Simulation summary

We ran GGA-PBEsol on Mo_Ta in AgCu2Se4Ta (P-42m) (1-in-4 replacement) and found that its substitution energy is 1.99 eV.

We ran GGA-PBE on GeSbTi (P4/nmm) and found that its calculated electronic band gap is 0.00 eV.

When Zr3TaTe8 (P2/m) is calculated with PBE+D3(BJ), the density of states within about 0.4 eV of the Fermi energy is 0.435 states/eV per atom.

We ran GGA-PBE on cubic BP(110) surface (16.1 Å thin film) and found that its surface formation energy is 1.96 J/m2.

We ran PET-OMat-S (machine-learned potential) on Al3NiPtRu (C2/m) and found that its transverse wave speed cT in a polycrystalline solid is 2.785 km/s and its Debye characteristic temperature from elastic data is 391.1 K.

When AsCrInO6 (P312) is calculated with PW91 (remark: doubtful: it includes the strain energy of another functional's geometry), the ΔH_mix relative to In2CrO6 (P-31m) and As2CrO6 (P-31m) is -25.65 meV atom⁻¹.

We ran GGA-PBEsol on β-CuI(10-10) surface (P63mc) (14.5 Å thin film) and found that its mean nearest-neighbour (NN) spacing is 2.547 Å, its slab thickness between the outermost nuclei is 12.41 Å and its closest atom–atom distance is 2.481 Å.

We ran vdW-DF-cx on CuAu-I-type AsGa2Sb and found that its K0 is 55 GPa.

We ran MACE-MPA-0 (machine-learned potential) on PbGeCSi (P3m1) and found that its enthalpy of formation is 0.60 eV per atom.

We ran r2SCAN meta-GGA on a neutral Al vacancy (site 3 of 4) in GaAl2Sb3 (P3m1) (36-atom cell) and found that its average outward breathing displacement of the defect's nearest neighbours is -0.266 Å and its displacement d_max of the most displaced host atom is 0.278 Å.

When CoRh(11-20) surface (R-3m) (5.3 Å thin film) is calculated with GGA-PBE, the surface formation energy is 2.22 J/m2.

When hexagonal CdS is calculated with PBEsol+D3(BJ), the calculated largest energy gap near the Fermi level is 1.137 eV and the calculated E_gap (HOMO-LUMO) is 1.137 eV. Measurements on it find a band gap of 2.4 eV (295 K).

When hydrophilite (CaCl2) is calculated with r2SCAN meta-GGA, the enthalpy of formation is -2.72 eV per atom. Measurements on it find a formation enthalpy of -795.8 kJ/mol (hydrophilite, 298.15 K).

When MoSi6W2(100) surface (C2/m) (11.7 Å thin film) is calculated with GGA-PBEsol, the electron work function is 4.51 eV.

When AlN3Sc2(010) surface (C2/c) (9.3 Å thin film) is calculated with GGA-PBEsol, the electron affinity (EA) is 3.31 eV.

We ran r2SCAN+SOC on BaSi(100) surface (Cmcm) (7.4 Å thin film) and found that its electron work function is 3.14 eV.

When a two-dimensional structure of 1T-CrTe2 (layer count 1) is calculated with HSE06 hybrid DFT, the magnetization M is 0.82 μ_B/atom.

When Bi_Te (site 2 of 3) in PtSTe3Ti (Pm) (1-in-12 replacement) is calculated with PET-OMat-S (machine-learned potential) (remark: doubtful: it includes the strain energy of another functional's geometry), the substitution energy is 0.32 eV.

When C2TaV (R-3m) is calculated with PET-MAD-S 1.6 (machine-learned potential), the mean atomic volume is 10.0 A^3/atom.

We ran GGA-PBEsol on a neutral O interstitial in β-tin Si (I41/amd) (32-atom cell) (remark: doubtful: the k-mesh, or the interpolation on it, may be too coarse) and found that its density of states within about 0.4 eV of the Fermi energy is 0.371 states/eV per atom.

We ran DFT-LDA on a two-dimensional structure of CrSiTe3 (R-3) (2-layer stack) and found that its ionization potential (IP) is 5.23 eV.

We ran GGA-PBEsol on CHfW (P3m1) and found that its Debye characteristic temperature from elastic data is 385.5 K.

We ran GGA-PBEsol on the (11-20) surface of GaAl2As3 (P3m1) (6.0 Å film) and found that its calculated smallest direct gap is 0.438 eV.

We ran vdW-DF-C09 on Bi2Te3 (R-3m) and found that its mean atomic volume is 34.3 A^3/atom. In the lab, it shows a volume of 33.95 Å³/atom (diffraction).

We ran MACE-MPA-0 (machine-learned potential) on Ba2HfO9SrTi2 (Cmmm) and found that its mean atomic volume is 13.4 A^3/atom.

We ran r2SCAN+rVV10 on a two-dimensional structure of MoSe4W (Pmma) (2-layer stack) and found that its electron affinity (EA) is 3.99 eV.

When NPY2 (P4/mmm) is calculated with DFT-LDA, the arithmetic mean of the Voigt and Reuss shear moduli is 86.70 GPa, the isotropic Young's modulus in the Voigt–Reuss–Hill (VRH) scheme is 209.5 GPa, the ΔH_mix relative to YN (Fm-3m) and YP (Fm-3m) is 343.8 meV atom⁻¹, the Poisson's ratio (Hill) is 0.208, the polycrystalline longitudinal sound velocity is 6.750 km/s and the transverse wave speed cT in a polycrystalline solid is 4.098 km/s.

When As_S (next to 6 Ge) in a sheet of Ge2S5Sc2 (20% As substitution) is calculated with WC, the electron work function is 6.55 eV.

When MoReS2Te2(110) surface (Imm2) (15.0 Å thin film) is calculated with RPBE (remark: doubtful: it includes the strain energy of another functional's geometry), the surface formation energy is 0.29 J/m2.

When a two-dimensional structure of Hf2S3Se3Sn (Cm) (2-layer stack) is calculated with PBE+D3(BJ), the mean nearest-neighbour (NN) spacing is 2.590 Å, the z_max − z_min of the atomic positions is 9.401 Å and the average layer-to-layer distance is 6.015 Å.

We ran SevenNet-l3i5 (machine-learned potential) on AuZn (R-3m) and found that its mean atomic volume is 16.3 A^3/atom. In the lab, AuZn (Pm-3m) shows a volume of 15.58 Å³/atom (diffraction).

We ran SCAN on NbC (P63/mmc) and found that its density of states within about 0.4 eV of the Fermi energy is 0.423 states/eV per atom.